DFT-PBEsol predicts that HfZrCN (space group P21/m) has a V/N of 12.1 Å3/atom.

rVV10 gives triclinic Ge4 S3 Sn4 Te9 (space group P1) a V/N of 32.4 Å3/atom.

DFT-PBE predicts that cubic In1 Sb7 (space group Im-3m) has a V/N of 27.3 Å3/atom.

Measurements on LaPb3 (Pm-3m) find a volume of 29.52 Å³/atom (diffraction). revPBE predicts that L12 LaPb3 (space group Pm-3m) has a V/N of 32.4 Å3/atom.

DFT (r2SCAN) gives trigonal Al1 As2 Ga1 (space group P3m1) a V/N of 22.8 Å3/atom.

EAM (force field) predicts that tetragonal Co1 Fe1 Ti2 (space group P4/mmm) has a V/N of 14.1 Å3/atom.

DFT (r2SCAN) predicts that orthorhombic Al2 Hf1 O5 (space group Cmcm) has a V/N of 11.0 Å3/atom.

DFT-PBE gives WAl4 (space group I4/m) a V/N of 15.5 Å3/atom.

DFT-PBE gives monoclinic Lu2 Nb1 O8 Ta1 (space group P2) a V/N of 12.1 Å3/atom.

Experimentally, SnO2 (P42/mnm) has a volume of 11.92 Å³/atom (diffraction). SevenNet-0 (machine-learned potential) gives trigonal SnO2 (tin dioxide) (space group P3121) a V/N of 17.7 Å3/atom.

Experiment gives InTe (Fm-3m) a volume of 29.22 Å³/atom (diffraction). PET-MAD-S 1.6 (machine-learned potential) gives tetragonal indium monotelluride a V/N of 33.2 Å3/atom.

SevenNet-0 (machine-learned potential) gives rhombohedral InGaZnO4 (IGZO) (space group R3m) a V/N of 12.2 Å3/atom.

Experiment gives LiTaO3 (R3c) a volume of 10.57 Å³/atom (293 K, diffraction). DFT (LDA) predicts that monoclinic LiTaO3 (lithium tantalate) (space group C2/m) has a V/N of 11.5 Å3/atom.

DFT-PBE predicts that trigonal C5 Si3 (space group P3m1) has a V/N of 9.5 Å3/atom.

DFT-PBEsol gives MgHfAs2 (space group I-42d) a V/N of 27.1 Å3/atom.

MACE-MPA-0 (machine-learned potential) gives orthorhombic Cd1 Ge1 O4 Zn1 (space group Pmma) a V/N of 12.2 Å3/atom.

DFT-PBE predicts that Ge3C (space group P-4m2) has a V/N of 17.6 Å3/atom.

DFT-PBE predicts that wolframite-type scandium tantalate has a V/N of 11.9 Å3/atom.

SevenNet-l3i5 (machine-learned potential) predicts that Ba2Si3Ge (space group Imm2) has a V/N of 26.6 Å3/atom.

PET-OMat-S+D3(BJ) (machine-learned potential) predicts that monoclinic Bi1 Sb3 Se2 Te4 (space group Cm) has a V/N of 30.4 Å3/atom.

Experimentally, MgS (Fm-3m) has a volume of 17.61 Å³/atom (diffraction). DFT-PBEsol gives wurtzite magnesium sulfide (space group P63mc) a V/N of 22.5 Å3/atom.

DFT-PBE gives cubic Co1 Fe3 Ti4 (space group Im-3m) a V/N of 13.0 Å3/atom.

As measured, CsCl (Fm-3m) has a volume of 43.24 Å³/atom (diffraction). PET-OMat-S+D3(BJ) (machine-learned potential) predicts that NaCl-type cesium chloride has a V/N of 42.5 Å3/atom.

DFT (LDA) gives cubic Hg4 Se1 Te3 (space group P-43m) a V/N of 32.4 Å3/atom.